First-principles data

Crystal & Symmetry & System & Functional & Remark & Result & expt. \\
\hline
B1 HfC & - & Ge at the C position, 1 out of 16 & r2SCAN & - & density of states within about 0.4 eV of the Fermi energy 0.132 states/eV per atom & - \\
C15 Co2Nb & - & Zr at the Nb position, 1 out of 8 & optB88-vdW & - & density of states within about 0.4 eV of the Fermi energy 1.551 states/eV per atom; total spin moment per cell 0.035 Bohr magnetons; maximum atom-resolved spin moment 0.002 Bohr magnetons & - \\
FeCoNi & I4mm & - & PBEsol & - & density of states within about 0.4 eV of the Fermi energy 1.105 states/eV per atom; spin polarization near E_F -50.74 %; maximum atom-resolved spin moment 2.496 Bohr magnetons & - \\
NbSi2 & No. 153 & neutral antisite Si on the Nb sublattice, cell size N_atoms = 27 & r2SCAN & - & density of states within about 0.4 eV of the Fermi energy 0.297 states/eV per atom & - \\
Si2CGe & No. 156 & As at the Ge position (site 2 of 3), 1 out of 9 & PBEsol & - & density of states within about 0.4 eV of the Fermi energy 0.213 states/eV per atom & - \\
rhombohedral Cr2Se3 & - & - & PBEsol+SOC & - & density of states within about 0.4 eV of the Fermi energy 0.320 states/eV per atom; maximum atom-resolved spin moment 2.964 Bohr magnetons & ordered moment 2.6 μB (for Cr, 6.5 K, quoted from the magnetic structure study of Adachi et al.) \\
MoB4 & No. 71 & - & PBE & - & density of states within about 0.4 eV of the Fermi energy 0.096 states/eV per atom & - \\
WMoTa2S8 & - & nanosheet & optB88-vdW & - & density of states within about 0.4 eV of the Fermi energy 0.406 states/eV per atom; mixing energy relative to isostructural TaWS4 and TaMoS4 sheets -0.889 meV/atom & - \\
NiTiSi2 & No. 31 & Hf at the Ti position, 25% Hf doping & rSCAN & - & density of states within about 0.4 eV of the Fermi energy 0.347 states/eV per atom & - \\
MoTaCN & No. 187 & P at the N position, 1 out of 8 & PBEsol & - & density of states within about 0.4 eV of the Fermi energy 0.525 states/eV per atom & - \\
TaWSe4 & P-6m2 & neutral W vacancy, 24-atom cell & PBE & doubtful & density of states within about 0.4 eV of the Fermi energy 0.691 states/eV per atom & - \\
Pt3Pd & No. 221 & - & r2SCAN & doubtful & density of states within about 0.4 eV of the Fermi energy 1.440 states/eV per atom & - \\